Simulation summary

Calculations on cubic mercuric telluride (HgTe) (F-43m) (-4.5% biaxial strain in the (001) plane) with Stillinger-Weber (force field) (remark: without LO-TO splitting) yield a highest zone-center phonon of 176 cm⁻¹. Experimentally, HgTe (zinc blende, F-43m) has a highest zone-centre phonon of 116 cm⁻¹ (film, 1.5 K, resonant Raman scattering).

Calculations on Au2PdCuIn2 (P-4m2) with DFT (PBEsol) (remark: without LO-TO splitting) yield a highest zone-center phonon of 176 cm⁻¹.

With r2SCAN meta-GGA, we obtain for orthorhombic silicon dioxide (SiO2) (Ibam) (-2.4% uniaxial strain along [100]) (remark: without LO-TO splitting) a highest zone-center phonon of 1234 cm⁻¹. Measurements on unstrained SiO2 (P42/mnm) find a highest zone-centre phonon of 966.2 cm⁻¹ (Raman).

With SevenNet-l3i5 (machine-learned potential), we obtain for tetragonal EuZn3In (I4mm) (remark: without LO-TO splitting) a highest zone-center phonon of 167 cm⁻¹.

With r2SCAN+D3(BJ), we obtain for SbPTeSe2 (Cm) (remark: without LO-TO splitting) a highest zone-center phonon of 349 cm⁻¹.

With SevenNet-l3i5 (machine-learned potential), we obtain for Mg3Ru2Ag (P4/mmm) (remark: without LO-TO splitting) a highest zone-center phonon of 291 cm⁻¹.

Calculations on 3R-molybdenum diselenide (-1% uniaxial strain along [11-20]) with DFT-LDA (remark: without LO-TO splitting) yield a highest zone-center phonon of 349 cm⁻¹. In the lab, MoSe2 (bilayer, P63/mmc) shows a highest zone-centre phonon of 354 cm⁻¹ (few layers, 2 layers, 4 K, near-resonant Raman).

Calculations on trigonal ordered Mg1.5Hg0.5MnSe3 (P3m1) with MACE-MPA-0 (machine-learned potential) (remark: not the ground state; without LO-TO splitting) yield a highest zone-center phonon of 282 cm⁻¹.

Calculations on L12 TiPd3 (+1.5% biaxial strain in the (111) plane, other dimensions held) with HSE06 hybrid DFT (remark: without LO-TO splitting) yield a highest zone-center phonon of 208 cm⁻¹.

Calculations on hexagonal silver(I) chloride (AgCl) (P63/mmc) with DFT (PBEsol) (remark: without LO-TO splitting) yield a highest zone-center phonon of 228 cm⁻¹. As measured, AgCl (Fm-3m) has a highest zone-centre phonon of 105 cm⁻¹ (290 K, far-infrared reflection).

With r2SCAN meta-GGA, we obtain for orthorhombic Zr2VB4 (Immm) (-1.2% biaxial strain in the (001) plane) (remark: without LO-TO splitting) a highest zone-center phonon of 875 cm⁻¹.

With r2SCAN meta-GGA, we obtain for orthorhombic SnGeSi4 (Imm2) (at 0.5 GPa) (remark: without LO-TO splitting) a highest zone-center phonon of 468 cm⁻¹.

Calculations on orthorhombic VW3CN3 (Amm2) with MACE-MPA-0 (machine-learned potential) (remark: without LO-TO splitting) yield a highest zone-center phonon of 570 cm⁻¹.

With N12, we obtain for monoclinic niobium diarsenide (NbAs2) (C2/m) (+3% biaxial strain in the (100) plane, other dimensions held) (remark: without LO-TO splitting) a highest zone-center phonon of 278 cm⁻¹. As measured, unstrained NbAs2 (monoclinic, C2/m) has a highest zone-centre phonon of 300 cm⁻¹ (single crystal, 10 K, polarized Raman scattering).

Calculations on titania(B) (C2/m) (+1.5% shear strain between [001] and [010]) with r2SCAN meta-GGA (remark: without LO-TO splitting) yield a highest zone-center phonon of 851 cm⁻¹. Experimentally, TiO2 (C2/m) has a highest zone-centre phonon of 857 cm⁻¹ (nanostructure, Raman spectroscopy).

Calculations on rhombohedral Zr2AuAl3 (R-3m) with HISS (remark: without LO-TO splitting) yield a highest zone-center phonon of 475 cm⁻¹.

Calculations on rhombohedral VRuCoSi3 (R3m) (+2% biaxial strain in the (0001) plane, other dimensions held) with DFT (PBEsol) (remark: without LO-TO splitting) yield a highest zone-center phonon of 333 cm⁻¹.

Calculations on trigonal BaLuO6Br (P312) (at 9 GPa) with r2SCAN meta-GGA (remark: without LO-TO splitting) yield a highest zone-center phonon of 684 cm⁻¹.

With SevenNet-0 (machine-learned potential), we obtain for Ru2PtPd (P4/mmm) (remark: without LO-TO splitting) a highest zone-center phonon of 167 cm⁻¹.

With PET-MAD-S 1.6 (machine-learned potential), we obtain for tetragonal LiSrAs (P4/nmm) (remark: without LO-TO splitting) a highest zone-center phonon of 381 cm⁻¹.

Calculations on cubic Ca2ScNbO6 (Fm-3m) with DFT (PBEsol) (remark: without LO-TO splitting) yield a highest zone-center phonon of 892 cm⁻¹.

Calculations on rhombohedral ordered Ga0.4Sc0.6N (R3m) (on the lattice of Ga2Al3N5) with DFT (PBEsol) (remark: without LO-TO splitting) yield a highest zone-center phonon of 868 cm⁻¹.

Calculations on tetragonal BaCu2AlS4 (I-42m) with DFT (PBEsol) (remark: without LO-TO splitting) yield a highest zone-center phonon of 447 cm⁻¹.

With DFT-LDA, we obtain for tetragonal Ca2MgNP (P4/mmm) (remark: without LO-TO splitting) a highest zone-center phonon of 614 cm⁻¹.

With HSE06+D3, we obtain for trigonal ZrSnSSe3 (P3m1) (at 0.5 GPa) (remark: without LO-TO splitting) a highest zone-center phonon of 320 cm⁻¹.

With CHGNet 0.3.0 (machine-learned potential), we obtain for trigonal CdIr2Sn2 (P-3m1) (+2% biaxial strain in the (0001) plane) (remark: without LO-TO splitting) a highest zone-center phonon of 127 cm⁻¹.

With PET-OMat-S+D3(BJ) (machine-learned potential), we obtain for chalcopyrite LiInS2 (I-42d) (remark: without LO-TO splitting) a highest zone-center phonon of 402 cm⁻¹. In experiments on LiInS2 (Pna21), the highest zone-centre phonon is 400 cm⁻¹ (at room temperature, by infrared reflectivity, on a single crystal).

Calculations on YCo3B2 (P6/mmm) (at 15 GPa) with r2SCAN meta-GGA (remark: without LO-TO splitting) yield a highest zone-center phonon of 674 cm⁻¹.

Calculations on pyrite-type lead(IV) oxide with PET-MAD-S 1.6+D3(BJ) (machine-learned potential) (remark: without LO-TO splitting) yield a highest zone-center phonon of 548 cm⁻¹. As measured, PbO2 (P42/mnm) has a highest zone-centre phonon of 653 cm⁻¹ (Raman).

Calculations on KMgBiBr6 (P312) with PET-OMat-S (machine-learned potential) (remark: without LO-TO splitting) yield a highest zone-center phonon of 224 cm⁻¹.

Calculations on monoclinic ZrW2S5Se (Cm) with rVV10 (remark: without LO-TO splitting) yield a highest zone-center phonon of 405 cm⁻¹.

With SevenNet-l3i5+D3(BJ) (machine-learned potential), we obtain for rhombohedral fluorine (F) (R-3m) (at 2 GPa) (remark: doubtful: it relaxed to a cell whose proportions differ from the given one's by over 8%; without LO-TO splitting) a highest zone-center phonon of 946 cm⁻¹.